Simulation summary

C2Hf5N3 (space group I4/mmm), -2.4% uniaxial strain parallel to [001] | PET-OMat-S (machine-learned potential) | strain energy: 11.24 meV per atom | axial stress under uniaxial loading (tensile positive): -13.03 GPa
Cu7Zn (space group P2/m), +1.6% biaxial strain parallel to (001) | PW91 | density of states at the Fermi energy: 0.286 states/eV per atom
tausonite (O3SrTi), +0.75% biaxial strain parallel to (001) | DFT-PBEsol | V/N: 12.0 Å3/atom [experimental value: unstrained O3SrTi (Pm-3m): volume 11.91 Å³/atom (diffraction)]
PtCu2Al (space group C2/m), +2% uniaxial strain along [100] | DFT-PBEsol | DOS within ~0.2 eV of E_F: 0.299 states/eV per atom | mean Fermi speed: 8.350 10⁵ m/s